DFT results

Compound & Symmetry & Functional & Remark & Bulk modulus K [GPa] & measured \\
\hline
Li2MgZnN2 & R3m & DFT-PBEsol & - & 112 & - \\
Mg-Sc-Pd compound Mg$_{2}$ScPd$_{2}$ & C2/m, No. 12 & PET-OMAD-S (machine-learned potential) & - & 88 & - \\
Zn$_{2}$PtO$_{4}$ (zinc platinum oxide) & Cmmm, No. 65 & DFT-PBEsol & - & 125 & - \\
Cs$_{4}$Na$_{4}$Po$_{3}$Te & I4mm, No. 107 & PET-MAD-S 1.6 (machine-learned potential) & - & 14 & - \\
YSc$_{4}$InN$_{6}$ (yttrium scandium indium nitride) & P$\bar{3}$m1, No. 164 & PET-OMAD-S (machine-learned potential) & - & 191 & - \\
Zr4Si2CN & P-3m1 & PET-MAD-S 1.6 (machine-learned potential) & - & 149 & - \\
SrPtH$_{2}$ (strontium platinum hydride) & R$\bar{3}$m, No. 166 & DFT-PBEsol & - & 45 & - \\
Pt-Au compound Pt$_{7}$Au & Fm$\bar{3}$m, No. 225 & EAM (force field) & - & 267 & - \\
InGa$_{3}$BSb$_{5}$ & R3m, No. 160 & PET-OMat-S (machine-learned potential) & - & 47 & - \\
ordered In$_{0.2}$Al$_{0.8}$P & I$\bar{4}$m2, No. 119 & DFT-PBEsol & - & 83 & - \\
Sr$_{2}$Cu$_{2}$MgO$_{2}$Se$_{2}$ & I4/mmm, No. 139 & hybrid DFT (HSE06) & - & 76 & - \\
Pd2AuZn3 & P4/mmm & PET-OMAD-S (machine-learned potential) & - & 146 & - \\
BiAlTe$_{3}$ (bismuth aluminum telluride) & P2$_{1}$/m, No. 11 & DFT-PBEsol & - & 32 & - \\
Cu$_{2}$Si (copper silicide) & R$\bar{3}$m, No. 166 & hybrid DFT (HSE06) & - & 120 & - \\
VAuGa2 & P4/mmm & hybrid DFT (HSE06) & - & 142 & - \\
CsZnSb (cesium zinc antimonide) & P6$_{3}$/mmc, No. 194 & SevenNet-0+D3(BJ) (machine-learned potential) & - & 18 & - \\
PbCd$_{3}$Zn$_{2}$Se$_{6}$ (lead cadmium zinc selenide) & Cm, No. 8 & DFT-PBEsol & - & 44 & - \\
Y3Mg2In & P4/mmm & PET-OMAD-S (machine-learned potential) & - & 46 & - \\
Cd$_{2}$CuZnO$_{4}$ (cadmium copper zinc oxide) & P$\bar{4}$2m, No. 111 & DFT (r2SCAN) & doubtful: it relaxed to a cell whose proportions differ from the given one's by over 8% & 93 & - \\
InNbO$_{4}$ (indium niobium oxide) & Cmcm, No. 63 & DFT-PBEsol & - & 71 & InNbO4 (P2/c): bulk modulus 179 GPa (powder, synchrotron X-ray diffraction under pressure) \\
Bi$_{2}$SbAsSe$_{2}$Te$_{4}$ & Pm, No. 6 & DFT (LDA) & - & 38 & - \\
Cu2In4SbPSe4 & C222 & DFT-PBEsol & - & 59 & - \\
TiSiC$_{2}$ & R3m, No. 160 & SevenNet-l3i5 (machine-learned potential) & - & 156 & - \\
AlAsS3Se & P1 & SevenNet-l3i5 (machine-learned potential) & - & 11 & - \\